{"compound": "tetragonal V3Cs2O8", "space_group": "P4bm", "method": "derived from the RPA on the spins' coupling (on r2SCAN+U's orbitals)", "remark": "too small to rank the orders", "RPA energy of the ferromagnetic state relative to the most stable antiparallel order [meV per magnetic atom]": 0.0}
{"compound": "LaCo9Si4", "space_group": "I4/mcm", "system": "(100) surface", "method": "r2SCAN", "WF [eV]": 3.61}
{"compound": "wolframite-type magnesium tungsten oxide", "method": "derived from r2SCAN and from AFQMC on cohesion (with the RPA's size correction)", "volumetric cohesive energy from auxiliary-field quantum Monte Carlo [eV/Å³]": 0.563}
{"compound": "orthorhombic Fe2ScSi2", "space_group": "Pbcm", "system": "(001) surface", "method": "r2SCAN", "surface energy σ [J/m²]": 1.93}
{"compound": "rock salt potassium bromide", "space_group": "Fm-3m", "method": "HSE06", "calculated Eg [eV]": 5.68, "experimental value": "band gap 7.4 eV"}
{"compound": "Ag2MgGeO4", "space_group": "Pc", "method": "r2SCAN", "compression modulus [GPa]": 97}
{"compound": "tetragonal BiNi2Ho5", "space_group": "I4/mcm", "method": "r2SCAN", "compression modulus [GPa]": 65}
{"compound": "orthorhombic SnPd2Ba", "space_group": "Pmmn", "method": "r2SCAN+rVV10", "crystallographic density Dx [g cm⁻³]": 7.66, "E_hull (compound itself excluded from the hull) [meV atom⁻¹]": -17, "cohesive energy per atom [eV atom⁻¹]": 4.40, "Fermi-level density of states [per eV per atom]": 0.64}
{"compound": "PuNi3-type Ni3Y", "system": "(01-12) surface", "method": "r2SCAN", "WF [eV]": 3.68}
{"compound": "trigonal Mg2RaSb2", "space_group": "P-3m1", "method": "AFQMC on the volume (against r2SCAN+rVV10)", "AFQMC volume correction [%]": -0.9}
{"compound": "MgZrN2", "space_group": "I41/amd", "method": "AFQMC on cohesion (with the RPA's size correction)", "E_coh (AFQMC) [eV atom⁻¹]": 5.918, "correlation share of E_coh [%]": 40}
{"compound": "SrAg3Sb2", "space_group": "C2/m", "method": "r2SCAN", "crystallographic density Dx [g cm⁻³]": 7.29, "E_hull (compound itself excluded from the hull) [meV atom⁻¹]": 33, "cohesive energy per atom [eV atom⁻¹]": 2.99, "Fermi-level density of states [per eV per atom]": 0.25}